## Cs2NaAl3F12 (space group R-3m, No. 166)
r2SCAN+SOC results
valence-band spin splitting Δv: 0.00 meV
α (VB spin splitting): 0.00 eV Å
conduction-band spin splitting: 0.00 meV
k-linear conduction-band spin-splitting coefficient: 0.00 eV Å

## Rh2CuZn (space group C2/m)
DFT-r2SCAN results
rhodium electric field gradient (Vzz): -5.49 ×10²¹ V/m²
asymmetry parameter of the electric field gradient at Rh: 0.00
copper electric field gradient (Vzz): -2.80 ×10²¹ V/m²
asymmetry parameter of the electric field gradient at Cu: 0.47
unsigned quadrupole coupling constant (QCC) of Cu: 14.9 MHz
highest-frequency Cu NQR line: 7.71 MHz

## YRhPtSi2 (space group I-4m2, No. 119)
DFT-r2SCAN results
electronic DOS at the Fermi energy: 0.48 per eV per atom

## Ca5Cu2Au (space group I4/mcm)
DFT-r2SCAN results
electronic DOS at the Fermi energy: 0.55 per eV per atom

## K2Ni(H2P2O7)2·2H2O (space group P-1, No. 2)
r2SCAN+U results
average volume per atom: 11 Å³ per atom
experimental value: volume = 11.48 Å³/atom (293 K, diffraction)

## Pd6Ag2Ge (space group P-62m, No. 189)
DFT-r2SCAN results
average QTAIM atomic volume of Pd: 16.1 Å³
average QTAIM atomic volume of Ag: 15.5 Å³
average QTAIM atomic volume of Ge: 11.8 Å³

## Cs6H5Br (space group C2/m, No. 12)
r2SCAN+SOC results
valence-band spin splitting Δv: 0.00 meV
α (VB spin splitting): 0.00 eV Å
conduction-band spin splitting: 0.00 meV
k-linear conduction-band spin-splitting coefficient: 0.00 eV Å

## KScSeS (space group R3m)
r2SCAN shifted to the HSE06 gap results
computed E_onset − Eg: 0.83 eV
direct optical absorption onset E_onset at 10 μm⁻¹: 3.37 eV
direct absorption coefficient at 589 nm: 0.00 per μm
ideal solar cell efficiency η (thickness L = 0.5 μm, direct absorption): 1.7 %

## Mg3Pd4Au (space group Pmmm, No. 47)
DFT-r2SCAN results
average volume per atom: 16 Å³ per atom

## Ag3RhF8 (space group C222)
DFT-r2SCAN results
ħω_p: 0.54 eV
RMS Fermi velocity: 0.98 ×10⁵ m/s
product of resistivity and mean free path: 191 ×10⁻¹⁶ Ω m²
lowest free-carrier plasma energy: 0.16 eV
maximum plasma energy ħω_p: 0.75 eV
figure of merit ρλ along the optimal transport axis: 98.1 ×10⁻¹⁶ Ω m²

## HfNiPd (space group I4mm, No. 107)
DFT-r2SCAN results
Hf 5d projected DOS at the Fermi level (states/eV per Hf atom): 0.83
Ni 3d projected DOS at the Fermi level (states/eV per Ni atom): 0.49
Pd 4d projected DOS at the Fermi level (states/eV per Pd atom): 0.19

## Ti5Ir4Pt (space group P4/mmm)
DFT-r2SCAN results
formation energy from the elements: -0.9 eV per atom